{"compound": "TlZnCl3 (001)", "space_group": "C2/m, #12", "system": "4.9-Å-thick slab", "method": "DFT-r2SCAN", "surface energy σ [J/m^2]": 0.1}
{"compound": "LaPd5Ag2", "space_group": "I4/mmm, #139", "method": "GAM", "remark": "doubtful: it includes the strain energy of another functional's geometry", "formation enthalpy [eV/atom]": -0.4}
{"compound": "Ca3Bi3As2PSe3", "space_group": "Cm, #8", "method": "DFT-PBEsol", "formation enthalpy [eV/atom]": -0.9}
{"compound": "Sr2CaAu (010)", "space_group": "Pnma, #62", "system": "20.6-Å-thick slab", "method": "DFT-PBEsol", "electronic density of states near the Fermi level (within about 0.2 eV) [states/eV per atom]": 0.902}
{"compound": "VAu3", "space_group": "P63/mmc", "method": "PBEsol+DMFT", "remark": "not the ground state", "max. long-lived d moment (PM state) [μB]": 3.014, "largest instantaneous d-electron local moment [μB]": 3.256}
{"compound": "MgPdGa", "system": "(10-10)-oriented slab, thickness t ≈ 8 Å (ordered-cell indices)", "method": "DFT-HSE06", "calculated band-gap energy [eV]": 0.0}
{"compound": "ScSiSe3", "space_group": "R-3", "system": "sheet, 4 layers", "method": "r2SCAN+D3(BJ)", "mean nearest-neighbor separation [angstrom]": 2.366, "thickness d from the bottommost to the topmost atom [angstrom]": 23.36, "mean interlayer distance [angstrom]": 6.641}
{"compound": "Ti5V3O16", "space_group": "P1, #1", "method": "MACE-MPA-0 (machine-learned potential)", "incompressibility [GPa]": 175}
{"compound": "FrRuF6 (11-20)", "space_group": "R-3m, #166", "system": "8.1-Å-thick slab", "method": "DFT-HSE06", "IP [eV]": 9.5}
{"compound": "SnSi4", "space_group": "Cm, #8", "system": "neutral Si on the Sn site (Si_Sn), 30-atom host supercell", "method": "HISS", "calculated largest gap near EF [eV]": 0.942, "calculated E_LUMO − E_HOMO [eV]": 0.942}
{"compound": "YCo5", "space_group": "P6/mmm", "expt.": "ordered moment 1.72 μB (for Co, polarized neutron diffraction)", "method": "DFT-r2SCAN", "electronic density of states near the Fermi level (within about 0.4 eV) [states/eV per atom]": 1.088, "spin polarisation of the electronic states near the Fermi level [%]": -71.19, "largest on-site spin moment [μB]": 1.861}
{"compound": "TaNb3Co2Si4", "space_group": "C2", "method": "PET-OMat-S (machine-learned potential)", "formation enthalpy [eV/atom]": -0.7}